Computed values

TaVGa2 in Amm2, (001) biaxial strain, ε = +0.8% / r²SCAN / cell volume per atom 15.4 Å^3/atom
Ag2CuAuGa8 in I4/mmm / vdW-DF-cx / computed energy gap 0.00 eV
ordered In0.8Al0.2P in Imm2 / PET-OMAD-S (machine-learned potential) / bulk modulus B 68 GPa
Si2SSe3 in C2 / optB88-vdW / CBM effective mass 0.52 mₑ
scheelite-type ScVO4 in I41/a, +2% biaxial strain in the (110) plane / PET-OMAD-S (machine-learned potential) / cell volume per atom 10.4 Å^3/atom; vs measured: unstrained ScVO4 (I41/amd): volume = 11.79 Å³/atom (296 K, diffraction)
ordered SnSe0.5S1.5 in R-3m, (0001) biaxial strain, ε = -2.4% / SCAN+rVV10 / strain-induced change in total energy 9.057 meV per atom / mean in-plane normal stress in the tension-positive convention -2.477 GPa
Ti4CoCu3 in P4mm / MACE-MPA-0 (machine-learned potential) / G_H 57.75 GPa / E_VRH 153.6 GPa / single-crystal elastic constant C11 259.7 GPa / single-crystal elastic constant C12 71.42 GPa / single-crystal elastic constant C13 123.3 GPa / single-crystal elastic constant C33 196.2 GPa
ZrGe in Cmcm, (001) biaxial strain, ε = +3% / HSE (remark: without LO-TO splitting) / highest-frequency Γ mode without LO–TO splitting 248 1/cm
ScAu2Sn in P4/mmm / OFR2 / computed energy gap 0.00 eV
GaAl2N3 in P-3m1, pressure: 8 GPa / DSH / computed direct band gap 6.479 eV; vs measured: GaAl2N3 (alloy, P63mc): band gap = 4.87 eV (film, optical transmittance and reflectance)
MgBeGe2P4 in I-4, on the lattice of MgBeSn2P4 / GGA-PBEsol / lowest optical phonon frequency at Γ (imaginary shown as negative) 123.4 1/cm
HfZrSn2O8 in C2 / r²SCAN / mean interatomic distance between zirconium and its 8 nearest neighbouring atoms 2.236 Å / mean interatomic distance between hafnium and its 8 nearest neighbouring atoms 2.225 Å
Ga3Al2BP6 in P3m1 / BEEF-vdW / lowest optical phonon frequency at Γ (imaginary shown as negative) 59.54 1/cm
HfTiNbPd in Cmm2 / PBEsol+DMFT / largest persistent d-electron local moment in the paramagnet 0.163 μB / largest instantaneous d-shell magnetic moment 1.771 μB / effective mass enhancement 1.131
CdPt2Si2 in C2/m / PET-OMAD-S (machine-learned potential) / bulk modulus B 140 GPa
LaAuSb in P63mc / MACE-MPA-0 (machine-learned potential) / lowest optical phonon frequency at Γ (imaginary shown as negative) 41.08 1/cm
CaYZn2Ga4 in Amm2 / r²SCAN / formation enthalpy -0.46 eV atom⁻¹
Zr3HfCN3 in I4mm / GGA-PBEsol / computed energy gap 0.00 eV
Ba2RuRhGe2 in P-4m2, +1% axial strain in the [100] direction / GGA-PBEsol / lowest optical phonon frequency at Γ (imaginary shown as negative) 71.96 1/cm
VTiS3Se in P3m1 / LDA / total magnetic moment per atom 0.00 μB/atom
SrSn4Se5 in Immm, -3% axial strain in the [010] direction / PET-OMAD-S (machine-learned potential) (remark: without LO-TO splitting) / highest-frequency Γ mode without LO–TO splitting 218 1/cm
CdGeIn4O8 in R3m / LDA (remark: doubtful: the gap is so narrow that the bands may be inverted) / CBM effective mass 0.83 mₑ
BaBi2B2O7 in R32 / GGA-PBEsol / lowest optical phonon frequency at Γ (imaginary shown as negative) -74.63 1/cm / average high-frequency dielectric constant 4.458 / directionally averaged long-wavelength refractive index 2.111 / optical anisotropy Δn (n_e − n_o) -0.297
Na2AgInSe2 in P-6m2, using the Na2AgAuSe2 cell parameters / GGA-PBEsol / density of states within about 0.2 eV of the Fermi energy 0.278 states/eV per atom